{"compound": "Al4CuIr3", "space_group": "Pmmm, No. 47", "method": "DFT-r2SCAN", "N(E) within ~0.2 eV of EF [states/eV per atom]": 0.362}
{"compound": "La4Mg3Ge", "space_group": "P4/mmm, No. 123", "system": "+1.5% biaxial strain in the (110) plane", "method": "DFT-PBEsol", "N(E) within ~0.2 eV of EF [states/eV per atom]": 0.975, "strain energy per atom [meV/atom]": 3.522, "average in-plane stress (σxx + σyy)/2 (tensile > 0) [GPa]": 1.293}
{"compound": "Sn2Pt2Y", "space_group": "I4/mmm, No. 139", "method": "DFT (LDA)", "N(E) within ~0.2 eV of EF [states/eV per atom]": 0.527}
{"compound": "SnCo2Ti", "space_group": "P4/mmm, No. 123", "method": "DFT-r2SCAN", "N(E) within ~0.2 eV of EF [states/eV per atom]": 0.199, "average Fermi velocity [10⁵ m/s]": 5.509, "electron spin polarization in an energy window around EF [%]": 77.95, "largest local magnetic moment (spin contribution) [Bohr magnetons]": 1.292, "experiment": "SnCo2Ti (Fm-3m): ordered moment 1.03 μB (for Co, Moment per Co)"}
{"compound": "TiRu2Ni3Al4", "space_group": "P4mm", "method": "DFT-r2SCAN", "N(E) within ~0.2 eV of EF [states/eV per atom]": 0.441}
{"compound": "NpFe2Si2", "space_group": "I4/mmm", "system": "+3% biaxial strain in the (001) plane", "method": "SCAN+rVV10", "remark": "doubtful", "N(E) within ~0.2 eV of EF [states/eV per atom]": 1.035, "electron spin polarization in an energy window around EF [%]": -39.32, "largest local magnetic moment (spin contribution) [Bohr magnetons]": 3.397}
{"compound": "AgZrHfMg", "space_group": "P4mm, No. 99", "method": "DFT-HSE06", "N(E) within ~0.2 eV of EF [states/eV per atom]": 0.235, "average Fermi velocity [10⁵ m/s]": 6.798}
{"compound": "NiCo4Pd", "space_group": "P3m1", "method": "DFT-PBEsol", "N(E) within ~0.2 eV of EF [states/eV per atom]": 0.884, "electron spin polarization in an energy window around EF [%]": -62.02, "largest local magnetic moment (spin contribution) [Bohr magnetons]": 1.719, "orbital contribution to the magnetic moment of the most magnetic element [Bohr magnetons]": 0.078}